Computed values

According to r2SCAN+U, FrCoF4 (P-1) has a field gradient Vzz (Fr) of 10.9 ×10²¹ V/m², a field gradient's asymmetry (Fr) of 0.91, a field gradient Vzz (Co) of 18.6 ×10²¹ V/m², a field gradient's asymmetry (Co) of 0.31, a quadrupole coupling size (Co) of 189 MHz and a highest NQR line (Co) of 40.0 MHz.
At the r2SCAN meta-GGA level, Bi4Ti3O12 (Pc) shows a distance to the next valence band of 0.00 eV.
Experimentally, C19H20INO3 (P1) has a volume of 10.02 Å³/atom (100 K, diffraction). At the r2SCAN+rVV10 level, C19H20INO3 (P1) shows a volume of 9.7 Å³ per atom.
At the r2SCAN meta-GGA level, TaNb14V (P4/mmm) shows a formation energy of 0.01 eV per atom.